Calculated properties

According to DFT-PBEsol, TiRuO3 in R3c has an average volume per atom of 10 Å3/atom.

According to rev-vdW-DF2, GeSb2S4 in R3m, No. 160 has an average volume per atom of 23 Å3/atom.

Experiment gives unstrained Ge (Fd-3m) a volume of 22.63 Å³/atom (diffraction). At the Tersoff (force field) level, 4H-germanium ((0001) biaxial strain, ε = -2.4%) shows an average volume per atom of 22 Å3/atom.

According to DFT-PBE, Al12Sb3PAs8 in Cm, No. 8 ((001) biaxial strain, ε = +0.5%) has an average volume per atom of 25 Å3/atom.

At the GFN1-xTB (tight binding) level, SbB5P6 in Amm2, No. 38 shows an average volume per atom of 17 Å3/atom.

As measured, YF3 (Pnma) has a volume of 11.96 Å³/atom (diffraction). According to PET-MAD-S 1.6 (machine-learned potential), yttrium fluoride in Pm-3m, No. 221 has an average volume per atom of 21 Å3/atom.

According to PET-OMAD-S (machine-learned potential), AuCuSn2 in P-3m1 (-1.2% uniaxial strain along [0001]) has an average volume per atom of 20 Å3/atom.

In experiments on CaB6 (Pm-3m), the volume is 10.17 Å³/atom (diffraction). At the MACE-MPA-0 (machine-learned potential) level, calcium hexaboride in Pm-3m, No. 221 shows an average volume per atom of 10 Å3/atom.

According to DFT-PBEsol, GeSi2O6 in C222 (+3.6% biaxial strain in the (100) plane) has an average volume per atom of 15 Å3/atom.

According to DFT-PBEsol, Cd3Zn3S5Se in P3m1, No. 156 ([11-20] axis strained uniaxially by +3%) has an average volume per atom of 23 Å3/atom.

According to DFT-PBEsol, Ca4CI4 in I4/mmm, No. 139 (external pressure of 1.5 GPa) has an average volume per atom of 27 Å3/atom.

According to PBE+D3(BJ), ordered MoS1.5Se0.5 in Pmn2_1, No. 31 ((010) biaxial strain, ε = +1.5%) has an average volume per atom of 18 Å3/atom.

According to DFT-PBEsol, ZrNi3Si8 in C222, No. 21 has an average volume per atom of 13 Å3/atom.

As measured, BN (P63/mmc) at ambient pressure has a volume of 9.04 Å³/atom (diffraction). According to GFN1-xTB (tight binding), h-boron nitride in P6_3/mmc, No. 194 (external pressure of 2 GPa) has an average volume per atom of 8 Å3/atom.

Experiment gives BaTiO3 (P4mm) a volume of 12.86 Å³/atom (diffraction). According to SevenNet-l3i5 (machine-learned potential), tetragonal barium titanate in P4mm, No. 99 has an average volume per atom of 13 Å3/atom.

At the MACE-MPA-0 (machine-learned potential) level, Ga3PSb2 in I-4m2 shows an average volume per atom of 26 Å3/atom.

According to DFT-r2SCAN, Ti3Pd in Pm-3m, No. 221 has an average volume per atom of 16 Å3/atom.

According to DFT-PBEsol, SnGeSi2O8 in Pmmm, No. 47 ([010] axis strained uniaxially by +0.8%) has an average volume per atom of 9 Å3/atom.

At the DFT (LDA) level, TiNi5 in F-43m, No. 216 shows an average volume per atom of 11 Å3/atom.

At the rSCAN level, In2GaAs3 in I-4m2, No. 119 shows an average volume per atom of 26 Å3/atom.

At the RPBE level, Hf2Ta3C5 in R-3m, No. 166 ([1-100] axis strained uniaxially by +1%) shows an average volume per atom of 12 Å3/atom.

According to DFT-r2SCAN, Sc4Mn7Al in P-3m1 (-2% uniaxial strain along [11-20]) has an average volume per atom of 14 Å3/atom.

According to DFT-r2SCAN, TiTa7Al2C6 in P3m1 (-1.5% biaxial strain in the (0001) plane) has an average volume per atom of 12 Å3/atom.

At the DFT-PBE level, hafnium carbide in P6_3/mmc, No. 194 shows an average volume per atom of 13 Å3/atom.